{"compound": "NbTaS2Se2", "space_group": "P3m1", "system": "-3% biaxial strain in the (0001) plane", "method": "PBE+D3(BJ)", "calculated VBM–CBM gap [eV]": 0.00}
{"compound": "MgZnO2", "space_group": "Amm2", "method": "HSE06@PBE", "calculated VBM–CBM gap [eV]": 3.72, "lab value": "Mg0.5Zn0.5O (alloy): band gap = 4.5 eV (film, metastable solid solution)"}
{"compound": "RuCrCN", "space_group": "P-6m2", "system": "in the RuMoCN lattice", "method": "LAK", "remark": "doubtful", "calculated VBM–CBM gap [eV]": 0.00}
{"compound": "ordered SnS0.5Se0.5", "system": "freestanding sheet", "method": "HSE06", "calculated VBM–CBM gap [eV]": 1.31}
{"compound": "NbTa2Si6", "space_group": "C222", "system": "in the NbV2Si6 lattice", "method": "BLYP", "calculated VBM–CBM gap [eV]": 0.00}
{"compound": "Mg3CdO4", "space_group": "Pm-3m", "system": "at 3 GPa", "method": "revPBE", "remark": "doubtful: the gap is so narrow that the bands may be crossed or inverted", "calculated VBM–CBM gap [eV]": 0.02}
{"compound": "CdSnO2", "space_group": "P4mm", "method": "HSE06@PBE", "calculated VBM–CBM gap [eV]": 1.16}
{"compound": "Co3Sn2S2", "space_group": "R-3m", "system": "biaxial ε_∥ = +1%, (0001) plane", "method": "PBE+rVV10L+U", "calculated VBM–CBM gap [eV]": 0.00, "lab value": "unstrained Co3Sn2S2 (R-3m): band gap = 0 eV (metallic, no gap)"}
{"compound": "orthorhombic perovskite BaTiO3", "method": "HSE06", "calculated VBM–CBM gap [eV]": 3.87, "lab value": "BaTiO3 (tetragonal perovskite): band gap = 3.2 eV (approximate value)"}
{"compound": "ordered Ga0.8Al0.2P", "space_group": "Imm2", "system": "biaxial ε_∥ = -1.5%, (010) plane", "method": "HSE06@PBE", "calculated VBM–CBM gap [eV]": 2.09}
{"compound": "YTeCl", "space_group": "P63mc", "system": "in the BiTeCl lattice", "method": "LDA", "calculated VBM–CBM gap [eV]": 1.43}
{"compound": "Hf2TiS3Se3", "system": "freestanding sheet, in the Hf2ZrS3Se3 lattice", "method": "PBE", "calculated VBM–CBM gap [eV]": 0.44}
{"compound": "LiH", "space_group": "Fm-3m", "system": "(001) plane strained biaxially by +2%, remaining dimensions unchanged", "method": "HSE06@PBE", "calculated VBM–CBM gap [eV]": 3.79}
{"compound": "ordered CsSnCl1.5I1.5", "space_group": "P-4m2", "method": "HSE06@PBE", "calculated VBM–CBM gap [eV]": 1.30}
{"compound": "Ba2HgZnO4", "space_group": "P4/mmm", "system": "+2% biaxial strain in the (001) plane", "method": "PBEsol", "remark": "doubtful: the gap is so narrow that the bands may be crossed or inverted", "calculated VBM–CBM gap [eV]": 0.06}
{"compound": "Ruddlesden-Popper Ba2SnO4", "system": "biaxial ε_∥ = +3%, (110) plane", "method": "PBE0@PBE", "calculated VBM–CBM gap [eV]": 4.80}